We ran GGA-PBEsol on AgAlO2 in Pna21 (+0.5% biaxial strain in the (001) plane) and found that its computed band-gap energy is 0.74 eV. Measurements on unstrained AgAlO2 (Pna21) find a band gap of 2.95 eV (powder).

We ran r²SCAN on Ta8W in I4/mmm (+5.4% shear strain between [100] and [001]) and found that its computed band-gap energy is 0.00 eV.